[r2SCAN] Mn4BaGeAs2 (P4/mmm, tetragonal): volume = 21.3 Å³ per atom
[r2SCAN+U] V4Cs2O11 (C2/m, monoclinic), nonmagnetic calculation: volume = 23.8 Å³ per atom
[r2SCAN] PdLi6Br8 (Fm-3m, cubic): volume = 21.9 Å³ per atom
[r2SCAN] Os2BaNaO6 (P4/mmm, tetragonal): volume = 12.2 Å³ per atom
[r2SCAN+rVV10] HfTiF8 (C2/c): volume = 12.2 Å³ per atom
[PBE] Bi2Tl3Rb2Cs (Cmcm, orthorhombic): volume = 47.9 Å³ per atom
[r2SCAN+rVV10] MnBe2P2 (P42/nmc): volume = 15.1 Å³ per atom
[rev-vdW-DF2] Bi2TeI (R-3m, rhombohedral): volume = 37.9 Å³ per atom
[r2SCAN+rVV10] indium antimonide (P-3m1, trigonal): volume = 35.0 Å³ per atom [experiment: InSb (F-43m): volume = 34.12 Å³/atom (diffraction)]
[r2SCANh] AlGaP2 (P-4m2, tetragonal): volume = 20.4 Å³ per atom
[PBE] GdCs5Te4 (I-4, tetragonal): volume = 64.3 Å³ per atom
[r2SCAN+D4] Ir3Se2Br5 (P-1, triclinic): volume = 24.6 Å³ per atom
[r2SCAN] Zr2OsCu2Al (P-3m1): volume = 16.0 Å³ per atom
[r2SCAN] Zn6Cu11La2 (R-3m, rhombohedral): volume = 14.8 Å³ per atom
[HSEsol] tin telluride (Pnma, orthorhombic): volume = 31.1 Å³ per atom [experiment: SnTe (Fm-3m): volume = 31.11 Å³/atom (diffraction)]
[r2SCAN+U] NbScFe2O6 (P1, triclinic): volume = 11.3 Å³ per atom
[PBE] RhCr3S6 (P-1, triclinic): volume = 16.2 Å³ per atom
[r2SCAN] MoVCsO6 (Imma, orthorhombic): volume = 14.2 Å³ per atom
[r2SCAN+rVV10] Cs8Se3 (Pm-3m, cubic): volume = 55.7 Å³ per atom
[r2SCAN] In2NaRbTe4 (P4/nbm, tetragonal): volume = 34.7 Å³ per atom
[optB86b-vdW] Pt2BiTe3 (P3m1, trigonal): volume = 25.5 Å³ per atom
[r2SCAN+rVV10] Ba3Sb2 (R-3c): volume = 51.2 Å³ per atom
[r2SCAN] CrMoC (Pna21, orthorhombic): volume = 11.4 Å³ per atom
[r2SCAN+U] Co4Ba4O11 (R-3m, rhombohedral): volume = 14.1 Å³ per atom
[r2SCAN] ZnK2SiO4 (Pc, monoclinic): volume = 14.6 Å³ per atom
[r2SCAN] LuPS (Pnma, orthorhombic): volume = 18.4 Å³ per atom
[r2SCAN] NaLiMn2Cl6 (Pmn21): volume = 22.2 Å³ per atom
[r2SCAN] BaBOF3 (P41212, tetragonal): volume = 12.7 Å³ per atom [experiment: BaBOF3 (Pnma): volume = 14.17 Å³/atom (diffraction)]
[r2SCAN] PdNa2P (R3m, rhombohedral): volume = 19.2 Å³ per atom
[r2SCAN+rVV10] Bi2CaNa2O5 (P1, triclinic): volume = 14.6 Å³ per atom
[PBE] K2TiSe3 (Cmc21): volume = 31.1 Å³ per atom
[r2SCAN+rVV10] CdRbSb (P-6m2, hexagonal): volume = 36.8 Å³ per atom